Co2IrNiAs2 (P-62m), +2% biaxial strain in the (0001) plane by PBE => unit-cell parameter a 6.553 Å, lattice constant c 6.368 Å, mass density 10.91 g/cm³, mean nearest-neighbour (NN) spacing 2.396 Å, smallest first-neighbour distance of cobalt 2.449 Å, maximum first-shell bond length around cobalt 2.910 Å
ZnSiO3 (R3m) by SCAN (remark: doubtful: it includes the strain energy of another functional's geometry) => formation energy per atom -1.86 eV/atom; vs experimental value: ZnSiO3 (phase not stated): formation enthalpy = -1232 kJ/mol (298 K)
WC-type MoN, (0001) plane strained biaxially by -1.5% by r2SCAN => electronic DOS in a window of about ±0.2 eV centered on the Fermi energy 0.514 states/eV per atom, avg. Fermi velocity vF 6.700 10⁵ m/s
HfTi3Si4 (Pm) by PBEsol => smallest first-neighbour distance of titanium 2.544 Å, maximum first-shell bond length around titanium 2.814 Å
BiSc2InN4 (bismuth scandium indium nitride) (P4/mmm), (001) plane strained biaxially by +1% by PBEsol => mean atomic volume 13.1 Å³/atom
SrMnO3 (strontium manganese oxide) (P63/mmc), FM by r2SCAN => highest spin moment of any atom 2.827 Bohr magnetons; vs experimental value: SrMnO3 (cubic, Pm-3m): ordered moment = 2.6 μB (for Mn, 77 K)
Hg2Sb2Te5 (P-3m1), P-3m1 configuration, 29% heteroatomic pairs by LDA => electronic DOS in a window of about ±0.4 eV centered on the Fermi energy 0.340 states/eV per atom
SiC (P63/mmc) by PET-OMAD-S (machine-learned potential) => total energy with respect to the P3m1 structure 725.5 meV per atom
CuGaSSe (P3m1), -0.5% biaxial strain in the (11-20) plane by PBE => unit-cell parameter a 3.928 Å, lattice constant c 6.380 Å, mass density 4.734 g/cm³, mean nearest-neighbour (NN) spacing 2.350 Å, smallest first-neighbour distance of gallium 2.381 Å, maximum first-shell bond length around gallium 2.473 Å
SrPbSnTiO6 (I-4), +0.75% biaxial strain in the (100) plane by LDA => mean atomic volume 12.3 Å³/atom
CoMnV2O7 (cobalt manganese vanadium oxide) (C2) by PBEsol => mean Co-site bond distance (CN = 6) 2.018 Å
B4 MgO, -2.4% [1-100] uniaxial strain, lateral dimensions fixed by PBE+D3(BJ) => calculated band gap Eg 3.32 eV; vs experimental value: unstrained MgO (rock salt, Fm-3m): band gap = 7.83 eV
CoRhNiAl3 (P4mm), on the lattice of IrRhNiAl3 by r2SCAN => magnetization M 0.15 μ_B/atom
Ge4Si (Imma) by GFN1-xTB (tight binding) => mean atomic volume 23.8 Å³/atom
Cd6Se5Te (P3m1) by PET-OMat-S (machine-learned potential) => compression modulus 42 GPa
InTe (indium telluride) (C2/m), (001) plane strained biaxially by -3% by PBE+D3(BJ) => mean atomic volume 30.7 Å³/atom; vs experimental value: unstrained InTe (Fm-3m): volume = 29.22 Å³/atom (diffraction)